Simulation summary

Calculations on InAlSe2 (space group Cm) with MACE-MPA-0+D3(BJ) (machine-learned potential) (remark: doubtful: it relaxed to a cell whose proportions differ from the given one's by over 8%) yield a mean atomic volume of 25.1 Å³/atom. With CHGNet 0.3.0 (machine-learned potential), we obtain for Heusler Au₂InLu a mean atomic volume of 20.7 Å³/atom. When it is measured, the volume is 19.84 Å³/atom (diffraction). With DFT (PBE), we obtain for Ba₂BiIn (space group Amm2, no. 38) a mean atomic volume of 42.3 Å³/atom. With DFT-LDA, we obtain for S₆Se₂Sn₃Zr (space group C2/m, no. 12) a mean atomic volume of 22.2 Å³/atom. With DFT (PBE), we obtain for AuTlGa (space group Imma) a mean atomic volume of 22.4 Å³/atom. With DFT (PBE), we obtain for CdGaInSe₄ (space group I4̄, no. 82) a mean atomic volume of 28.4 Å³/atom. With DFT (PBEsol), we obtain for Ba3Sc2O6 (space group I4/mmm) a mean atomic volume of 16.3 Å³/atom. Calculations on CuAl5 (space group Cmmm) with DFT (PBEsol) yield a mean atomic volume of 15.2 Å³/atom. Calculations on LiNS₃ (space group R3̄c, no. 167) with DFT-LDA yield a mean atomic volume of 15.3 Å³/atom. Calculations on HfSiV (space group P4/nmm, no. 129) with PET-OMAD-S (machine-learned potential) yield a mean atomic volume of 15.6 Å³/atom. With r2SCAN+rVV10, we obtain for ordered Sn₀.₂₅Ge₀.₇₅Se (space group Pm3̄m, no. 221) a mean atomic volume of 23.1 Å³/atom. Calculations on Zn3O2S (space group Imm2) with DFT (PBE) yield a mean atomic volume of 14.5 Å³/atom.